formula, symmetry, system, functional, remark, result, observed
C8H2F4S4, C2/m, under 4.5 GPa, HSEsol, -, calculated lowest direct bandgap 2.789 eV, -
Sc2PSbO8, Cmmm, -, DFT-HSE06, -, calculated lowest direct bandgap 2.883 eV, -
15R-SiC, -, under uniaxial strain of -1.6% in the [1-100] direction, DFT-r2SCAN, -, calculated lowest direct bandgap 3.668 eV, "unstrained SiC (cubic, F-43m): smallest direct gap 6.0 eV (300 K)"
Hg3PbS2Se2, Cmm2, -, DFT-HSE06, -, calculated lowest direct bandgap 1.478 eV; median energy of optical excitations 4.370 eV, -
chalcopyrite AgAlSe2, -, "+1.6% [110] uniaxial strain, lateral dimensions fixed", DFT-HSE06, -, "calculated lowest direct bandgap 2.308 eV; median energy of optical excitations 6.561 eV; E_strain 1.611 meV atom⁻¹; uniaxial stress (+ tensile, − compressive) 1.366 GPa", unstrained AgAlSe2 (I-42d): band gap 2.5 eV
Mg2AlTaO6, R3, -, HSEsol, -, calculated lowest direct bandgap 6.194 eV, -
Kr, Im-3m, -, rVV10, -, calculated lowest direct bandgap 6.756 eV, "Kr (solid, Fm-3m): band gap 11.61 eV"
Ga5Al3TeSe7, P3m1, "-2.25% (0001) biaxial strain, out-of-plane dimension fixed", LC-ωPBE, -, calculated lowest direct bandgap 5.976 eV, -
MgAg2SiTe4, I-42m, -1% uniaxial strain along [110], DFT-HSE06, -, "calculated lowest direct bandgap 1.407 eV; direction-averaged hole mass m_h (harmonic mean) 0.314 m0; E_strain 0.445 meV atom⁻¹; uniaxial stress (+ tensile, − compressive) -0.433 GPa", -
CBrN, I4mm, under 4 GPa, DD-RSH-CAM, -, calculated lowest direct bandgap 7.263 eV, -
SnPtS4, Imma, same cell size and shape as SnPtSe4, DFT-HSE06, -, calculated lowest direct bandgap 2.025 eV, -
RbLa2TlSe4, P-6m2, -, rSCAN, -, calculated lowest direct bandgap 2.811 eV, -
Cd5OTe4, I-4m2, under 2 GPa, r²SCAN0, -, calculated lowest direct bandgap 2.321 eV, -
WTeO6, Cmmm, under biaxial strain of +1.6% in the (100) plane, DFT-r2SCAN, -, calculated lowest direct bandgap 1.390 eV, -
chalcopyrite MgSiP2, I-42d, "-4.5% uniaxial strain along [110], other dimensions held", QSGW, -, calculated lowest direct bandgap 2.198 eV, "unstrained MgSiP2 (chalcopyrite, I-42d): band gap 2.03 eV (298 K, pseudodirect, E perpendicular to c, photoconductivity)"
AlB5N6, P3m1, under biaxial strain of -1.2% in the (10-10) plane, PBE0@PBE, -, calculated lowest direct bandgap 7.057 eV, -
NaScAg2Cl6, R3, under 6 GPa, DD-r²SCANH, -, calculated lowest direct bandgap 5.628 eV, -
C6H6FNO, P21, -, rVV10, -, calculated lowest direct bandgap 3.305 eV, -
InGa3AsSb3, Amm2, -, MN15, "doubtful: the k-mesh, or the interpolation on it, may be too coarse", calculated lowest direct bandgap 0.430 eV, -
Sc8Te3Se9, C2, under biaxial strain of +4.5% in the (010) plane, DFT-HSE06, -, calculated lowest direct bandgap 1.283 eV; E_strain 28.13 meV atom⁻¹; ⟨σ_∥⟩ (tension positive) 3.670 GPa, -
LiLu2NbO6, P21/c, under biaxial strain of -1.6% in the (010) plane, DFT-HSE06, -, calculated lowest direct bandgap 5.292 eV; E_strain 3.130 meV atom⁻¹; ⟨σ_∥⟩ (tension positive) -2.704 GPa, -
Ga3Se2S, P3m1, -, HSE06+D3, -, calculated lowest direct bandgap 1.989 eV; direction-averaged hole mass m_h (harmonic mean) 0.427 m0, -
MgSn5O6, P4mm, -, DFT (LDA), -, calculated lowest direct bandgap 1.456 eV, -
CsIF2, P63/mmc, -, DFT-r2SCAN, -, calculated lowest direct bandgap 2.991 eV, -